crystal, space group, case, method, remark, result, measured
ZnS2, Pa-3, -, r²SCAN0, -, unit-cell edge length a 5.941 Å, a = 5.954 Å
Gd3Ga5O12 garnet, -, -, DFT-r2SCAN, in its own antiferromagnetic order, net spin moment 0.00 μB/atom, -
Cr2AlC MAX phase, #194, -, RPBE, -, speed of sound for longitudinal waves 7.97 km/s; shear sound velocity 4.90 km/s; ΘD 715 K, "longitudinal speed of sound 8000 m/s, or 8 km/s (approximate, from two later studies), transverse speed of sound 4770 m/s (211 MAX phase), Debye temperature 644 K (211 MAX phase, from elastic constants)"
YbAgGe, #189, -, r²SCAN+D4, -, mean atomic volume 20.4 Å3/atom, volume 19.81 Å³/atom (diffraction)
kieserite-type FeSO4·H2O, -, -, r²SCAN+D4, -, mean atomic volume 9.9 Å3/atom, volume 10.12 Å³/atom (diffraction)
delafossite CuFeO2, R-3m, -, LAK, -, unit-cell edge length a 3.078 Å; unit-cell parameter c 17.254 Å, "a = 3.035, c = 17.166 Å (delafossite)"
orthorhombic Mo2C, -, structure relaxed at the r²SCAN level, RPA, -, cohesive energy 6.74 eV per atom, "Mo2C (β, hexagonal, P63/mmc): cohesive energy 7.18 eV per atom (atomization energy from thermochemical data at 298 K)"
Sm2Ti2O5S2, #139, structure relaxed at the r²SCAN level, an optimally tuned hybrid, 4f levels left out, calculated minimum direct band gap 2.49 eV, band gap 2.13 eV
chalcopyrite AgFeSe2, I-42d, -, vdW-DF3-opt2, -, enthalpy of formation -0.12 eV per atom, -
zincblende CuCl, #216, -, vdW-DF3-opt2, -, mean atomic volume 19.3 Å3/atom, volume 19.90 Å³/atom (diffraction)
K3B6O10Cl, R3m, -, DFT-PBE, -, enthalpy of formation -2.38 eV per atom, -
orthorhombic LaGaO3, #62, -, DFT-PBEsol, -, calculated energy band gap 3.68 eV, band gap 4.4 eV (orthorhombic perovskite)
rock-salt CaO, Fm-3m, -, optB86b-vdW, -, frequency of the q = 0 transverse optical mode 280 cm-1, zone-centre TO phonon 295 cm⁻¹
demicheleite-(Br) (BiSBr), #62, structure from r2SCAN with the rVV10 vdW correction, B3LYP, it relaxed far from the starting structure, calculated energy band gap 3.09 eV, band gap 1.95 eV (experimental value quoted from Springer Materials)
zincblende HgTe, -, -, vdW-DF2, -, frequency of the q = 0 transverse optical mode 81.5 cm-1, "zone-centre TO phonon 118 cm⁻¹ (zincblende, 4 K)"
otavite (CdCO3), R-3c, -, vdW-DF-cx, -, mean atomic volume 11.5 Å3/atom, volume 11.39 Å³/atom (diffraction)